Simulation summary

hybrid DFT (HSE06) run on Ca2CdP2 [Cmc21] finished: calculated minimum direct energy gap = 2.05 eV [measured: optical gap 1.98 eV (at an unstated temperature, by optical measurements)]
hybrid DFT (HSE06) run on Tl2PbCr2O8 [R-3m] finished: calculated minimum direct energy gap = 3.24 eV
hybrid DFT (HSE06) run on Ag2HgSnS4 [I-42m] finished: calculated minimum direct energy gap = 1.01 eV, calculated band gap with SOC = 0.99 eV, density ρ = 5.53 g/cc, decomposition energy (negative if stable) = -17 meV per atom [measured: Ag2HgSnS4 (orthorhombic): band gap 1.45 eV (77 K), density 5.774 g/cm³ (calculated from lattice parameters, X-ray); Ag2HgSnS4 (wurtzite-stannite, Pmn21): band gap 1.32 eV]
HSEsol run on Bi2(SeO3)2(SeO4) [C2/c] finished: calculated minimum direct energy gap = 5.22 eV, calculated band gap with SOC = 4.59 eV, density ρ = 6.13 g/cc, decomposition energy (negative if stable) = -23 meV per atom
hybrid DFT (HSE06) run on SnGeSe2 [R3m] finished: calculated minimum direct energy gap = 0.44 eV
hybrid DFT (HSE06) run on TiNbSbO6 [P1] finished: calculated minimum direct energy gap = 3.56 eV, calculated band gap with SOC = 3.31 eV
hybrid DFT (HSE06) run on wurtzite GaP [P63mc] finished: calculated minimum direct energy gap = 2.12 eV, calculated band gap with SOC = 2.09 eV, density ρ = 4.09 g/cc, decomposition energy (negative if stable) = 10 meV per atom [measured: GaP (P63mc): band gap 2.19 eV (nanostructure, film, 10 K, photoluminescence excitation); GaP (zincblende, F-43m): density 4.14 g/cm³ (300 K)]
hybrid DFT (HSE06) run on SnS [Pnma] finished: calculated minimum direct energy gap = 1.17 eV [measured: smallest direct gap 1.3 eV (orthorhombic, bulk)]